Computed values

rigid-ion Morse (force field) gives tetragonal zirconia (remark: doubtful) an average volume per atom of 11.0 Å³/atom. In experiments on ZrO2 (P42/nmc), the volume is 11.16 Å³/atom (diffraction).
rev-vdW-DF2 gives triclinic As<sub>9</sub>Se<sub>2</sub>S<sub>4</sub> (space group P-1) an average volume per atom of 21.0 Å³/atom.
GGA-PBEsol predicts that hafnium indium carbide MAX phase (space group P6<sub>3</sub>/mmc) has an average volume per atom of 17.2 Å³/atom.
GGA-PBEsol gives tetragonal TlInAl<sub>2</sub>Po<sub>4</sub> (space group I422) an average volume per atom of 31.1 Å³/atom.
PET-MAD-S 1.6 (machine-learned potential) gives orthorhombic zirconium monogermanide (space group Cmcm) an average volume per atom of 18.9 Å³/atom.
GGA-PBEsol predicts that monoclinic ordered In<sub>0.5</sub>Al<sub>0.5</sub>As<sub>0.5</sub>P<sub>0.25</sub>Sb<sub>0.25</sub> (space group Cm) has an average volume per atom of 26.0 Å³/atom.
rVV10 gives monoclinic NbSn<sub>2</sub>Se<sub>2</sub>S<sub>4</sub> (space group C2/m) an average volume per atom of 24.1 Å³/atom.
r2SCAN meta-GGA predicts that A15 tantalum has an average volume per atom of 18.6 Å³/atom. In experiments on Ta (P-421m), the volume is 18.41 Å³/atom (diffraction).
GGA-PBEsol gives orthorhombic Ti<sub>2</sub>Ta<sub>2</sub>N<sub>3</sub> (space group Fmmm) an average volume per atom of 11.1 Å³/atom.
GGA-PBEsol predicts that tetragonal Y<sub>3</sub>Fe<sub>2</sub>B<sub>2</sub>N<sub>3</sub> (space group I4/mmm) has an average volume per atom of 11.8 Å³/atom.
GGA-PBEsol predicts that trigonal BaBeAsH (space group P3m1) has an average volume per atom of 17.9 Å³/atom.
r2SCAN meta-GGA gives Sn4Cd4S4TeSe3 (space group Fmm2) an average volume per atom of 24.8 Å³/atom.